First-principles data

With MACE-MPA-0 (machine-learned potential), we obtain for Zr2MoCu [P4/mmm, tetragonal] (remark: without LO-TO splitting) a top zone-centre optical mode of 170 cm-1.
Calculations on SrNi2Si [R-3m, rhombohedral] with GGA-PBEsol yield a DOS near E_F (about ±0.2 eV) of 0.616 states/eV per atom, a mean magnitude of the group velocity on the Fermi surface of 4.826 10⁵ m/s, a Hill shear modulus of 37.78 GPa, an E_VRH of 98.70 GPa, an elastic stiffness constant C11 of 194.8 GPa and an elastic stiffness constant C12 of 75.13 GPa.
Calculations on In2NiCu [P4/mmm, tetragonal] (cell parameters taken from Mg2NiCu) with r²SCAN yield a mean nearest-neighbour distance of 2.643 Å and an average distance from the In site to its 14 nearest neighbors of 2.833 Å.
Calculations on K3HF2 [P-3m1, trigonal] with LDA yield a calculated smallest valence-to-conduction band gap at the same k-point of 4.366 eV.
Calculations on CaMgLa2 [Pmm2] with PET-OMat-S (machine-learned potential) yield a Hill shear modulus of 12.83 GPa, an E_VRH of 32.51 GPa, a Poisson's ratio ν_H in the Hill approximation of 0.267, a polycrystalline longitudinal sound velocity of 3.115 km/s, an isotropic aggregate V_S of 1.756 km/s and a Debye characteristic temperature from elastic data of 179.2 K.
With r2SCAN+rVV10, we obtain for Mg3Hg3Se4Te2 [P3m1, trigonal] an E_form of -0.7 eV/atom.
Calculations on hexagonal lanthanum sesquioxide [P-3m1, trigonal] with PET-OMAD-S (machine-learned potential) (remark: doubtful: it relaxed to a cell whose proportions differ from the given one's by over 8%) yield an elastic stiffness constant C44 of 79.30 GPa, a Poisson's ratio ν_H in the Hill approximation of 0.238, a polycrystalline longitudinal sound velocity of 6.327 km/s, an isotropic aggregate V_S of 3.707 km/s and a Debye characteristic temperature from elastic data of 487.3 K. As measured, La2O3 (P-3m1) has a Debye temperature of 433 K.
Calculations on stannite Cu2ZnGeTe4 (uniaxial strain ε = -4.5% along [110]) with r²SCAN yield a lowest zone-center optical phonon frequency (negative if imaginary) of 53.86 cm-1.
Calculations on CaAs2 [P2_1/m, monoclinic] with r²SCAN yield a unit-cell parameter a of 4.427 Å, a lattice constant b of 3.753 Å, a unit-cell edge length c of 8.917 Å, a ρ of 4.552 g/cm³, a mean nearest-neighbour distance of 2.689 Å and an average distance between As and its 12 nearest neighbours of 3.267 Å.
Calculations on chalcopyrite zinc silicon nitride with GGA-PBEsol yield a volume per atom of 10 Å3/atom.
With HLE16, we obtain for CdSiF6 [R-3] (on the lattice of HgSiF6) a calculated smallest valence-to-conduction band gap at the same k-point of 7.304 eV.
Calculations on mercury(II) telluride (HgTe) [F-43m, cubic] (+1.2% equibiaxial strain in (001)) with GGA-PBEsol (remark: without LO-TO splitting) yield a top zone-centre optical mode of 109 cm-1. Experiment gives HgTe (zinc blende, F-43m) a highest zone-centre phonon of 116 cm⁻¹ (film, 1.5 K, resonant Raman scattering).
Calculations on Nb6VZn [I4/mmm, tetragonal] with PET-OMat-S (machine-learned potential) yield a volume per atom of 17 Å3/atom.
With PET-OMat-S (machine-learned potential), we obtain for titanium(IV) oxide (TiO2) [C2/m, monoclinic] (remark: without LO-TO splitting) a top zone-centre optical mode of 767 cm-1. As measured, TiO2 (rutile, P42/mnm) has a highest zone-centre phonon of 24.78 THz (B2g mode, Raman scattering).
Calculations on In5Ga2P5As2 [R3m, rhombohedral] (-1.5% equibiaxial strain in (0001)) with PET-MAD-S 1.6 (machine-learned potential) yield a lowest zone-center optical phonon frequency (negative if imaginary) of 30.12 cm-1.
With HSE06+D3, we obtain for AlS [P63/mmc] (at 1.5 GPa) a volume per atom of 21 Å3/atom.
Calculations on Cs5HBr4 [C2/m, monoclinic] with GGA-PBEsol (remark: doubtful) yield a harmonic average of the effective mass of holes over crystal directions of 1.993 m₀.
Calculations on Ba2SrAg [P4mm] with PBEsol+D3(BJ)+SOC yield a DOS near E_F (about ±0.2 eV) of 0.993 states/eV per atom and a mean magnitude of the group velocity on the Fermi surface of 3.047 10⁵ m/s.
Calculations on Rb3LaF6 [C2/m, monoclinic] with r²SCAN yield an E_form of -3.5 eV/atom.
Calculations on WAu2 [Immm, orthorhombic] with GGA-PBEsol (remark: without LO-TO splitting) yield a top zone-centre optical mode of 154 cm-1.
Calculations on HgPdAu6 [I4/mmm, tetragonal] with LDA (remark: doubtful) yield a DOS near E_F (about ±0.2 eV) of 0.320 states/eV per atom.
With rMGGAC, we obtain for ordered In0.5Al0.5P [P-4m2, tetragonal] (-1.5% equibiaxial strain in (100)) a calculated band-gap energy of 1.9 eV. Measurements on In0.5Al0.5P (alloy, F-43m) find a smallest direct gap of 2.69 eV (film, 5 K).
Calculations on Mn3Co [Pm-3m, cubic] with PET-OMAD-S (machine-learned potential) yield a compression modulus of 282 GPa.
Calculations on K2PtC2 [P-3m1, trigonal] with HSE yield a calculated band-gap energy of 1.7 eV.
With HSE, we obtain for NbCoPd [Imm2, orthorhombic] (remark: doubtful) an E_form of 0.0 eV/atom.
With GGA-PBEsol, we obtain for V4N2PAs [P-6m2, hexagonal] an E_form of -1.0 eV/atom.
With r2SCAN-L, we obtain for LaNi2As2 [I4/mmm, tetragonal] (+1.5% equibiaxial strain in (001)) a volume per atom of 18 Å3/atom.
Calculations on Sr2Ca2MgCdAs2Sb2 [Cm] with HSE yield a volume per atom of 30 Å3/atom.
With r²SCAN, we obtain for AuAlS2 [P2/c, monoclinic] (uniaxial strain ε = +1.5% along [001]) (remark: without LO-TO splitting) a top zone-centre optical mode of 434 cm-1.
With mBEEF, we obtain for CsTlSnCl5Br [Imm2, orthorhombic] a volume per atom of 33 Å3/atom.
With WC, we obtain for ordered Sn0.125Ge0.25Si0.625 [P-42m, tetragonal] (remark: doubtful: the gap is so narrow that the bands may be crossed or inverted) a calculated smallest valence-to-conduction band gap at the same k-point of 0.067 eV.
With GGA-PBEsol, we obtain for Ag2CdO4 [I4_1/a, tetragonal] a Hill shear modulus of 43.44 GPa, an E_VRH of 116.2 GPa, an elastic stiffness constant C11 of 179.5 GPa, an elastic stiffness constant C12 of 84.69 GPa and an elastic stiffness constant C13 of 86.69 GPa.